| formula | symmetry | case | functional | remark | result | experimental value |
|---|---|---|---|---|---|---|
| cubic Ca2PtAu | Fm-3m | Vac_Pt^0 defect, 32-atom cell | r2SCAN+D3(BJ)-ATM | - | density of states within about 0.4 eV of the Fermi level 0.460 states/eV per atom | - |
| H-phase Ti2AlC | - | Si_Ti defect, 1 in 16 | optB88-vdW | - | density of states within about 0.4 eV of the Fermi level 0.417 states/eV per atom | - |
| tetragonal Ti5CN4 | I4/mmm | Vac_Ti^0 defect (next to 4 C and 2 N), 50-atom cell | optB88-vdW | - | density of states within about 0.4 eV of the Fermi level 0.370 states/eV per atom | - |
| hexagonal BaPd6Si4 | P-6m2 | Si_i^0 defect, 33-atom cell | r2SCAN | - | density of states within about 0.4 eV of the Fermi level 0.375 states/eV per atom | - |
| rhombohedral AgHg3BiO6 | R-3c | - | r2SCAN+D3(BJ) | doubtful: it includes the strain energy of another functional's geometry | formation energy -0.54 eV/atom | - |
| CrB-type scandium monosilicide | Cmcm | - | HISS | - | density of states within about 0.4 eV of the Fermi level 0.369 states/eV per atom | - |
| monoclinic Pd4CuIn | C2/m | - | PBEsol | - | elastic Debye temperature 283.9 K | - |
| tetragonal Ni2AuIn2 | P4/mbm | Pb_In defect, 1 in 12 | TM | doubtful: it includes the strain energy of another functional's geometry | substitution energy 0.68 eV | - |
| triclinic CsHg2TlTeSe3 | P1 | - | HSE06 | doubtful: it includes the strain energy of another functional's geometry | energy of mixing from CsHg2TlTe4 and CsHg2TlSe4 in the I222 structure 4.067 meV/atom | - |
| tetragonal RuIrO4(110) slab | I4_1md | 11.2 Å film | r2SCAN+rVV10 | - | computed band gap 0.00 eV | - |
| orthorhombic AuSb(100) slab | Pnma | 12.3 Å film | optB86b-vdW | - | work function 4.51 eV | - |
| tetragonal CaCo2B2N(100) slab | I4/mmm | 3.4 Å film | PBEsol | - | density of states within about 0.2 eV of the Fermi level 0.744 states/eV per atom; spin polarisation near the Fermi level -69.90 %; largest spin moment on one atom 0.659 μB | - |
| trigonal Pt7Cu2 | P-31m | Vac_Cu^0 defect, 27-atom cell | r2SCAN+SOC | - | density of states within about 0.4 eV of the Fermi level 1.019 states/eV per atom | - |
| tetragonal YUO4 | I4_1/amd | W_U defect, 1 in 4 | PBEsol | doubtful | density of states within about 0.4 eV of the Fermi level 0.688 states/eV per atom; spin polarisation near the Fermi level 76.56 % | - |
| monoclinic Zr2WMoC4 | P2/m | Zr_W^0 defect, 32-atom cell | HISS | - | density of states within about 0.4 eV of the Fermi level 0.251 states/eV per atom | - |
| rhombohedral Ga4Al2N3AsP2 | R3 | - | r2SCAN | - | volume 15.6 Å³/atom | - |
| monoclinic VPt3S4Se4 | Pm | atomically thin sheet, 1 layer | r2SCAN | doubtful | ionization potential 5.64 eV | - |
| orthorhombic Ni5Ge2 | Cccm | Vac_Ge^0 defect, 28-atom cell | HSE06 | - | density of states within about 0.4 eV of the Fermi level 0.452 states/eV per atom | - |
| ScPt9Sn2 | P4/mmm | Bi substituting for Sn, 1 in 4 | HSE06 | - | density of states within about 0.4 eV of the Fermi level 0.337 states/eV per atom | - |
| MgAgZn2 | I-4m2 | neutral Zn-on-Ag antisite, 32-atom cell, from the pure elements | r2SCAN+SOC | doubtful: it includes the strain energy of another functional's geometry | formation energy 0.27 eV | - |
| rhombohedral Pd2Se3 | R-3c | Pd_Se^0 defect, 30-atom cell, Se-rich | r2SCAN | doubtful: it includes the strain energy of another functional's geometry | formation energy 1.81 eV | - |
| LiScSi2O6 clinopyroxene | C2/c | - | PBEsol | - | volume 11.0 Å³/atom | volume 11.02 Å³/atom (diffraction) |
| orthorhombic Fr2PtTe2 | Immm | - | HSE06 | - | computed widest gap near the Fermi level 1.683 eV; computed gap between filled and empty levels 1.683 eV | - |
| orthorhombic ZrNb2C3 | Immm | N_i^0 defect, 30-atom cell, from the pure elements | PBEsol | - | formation energy 3.05 eV | - |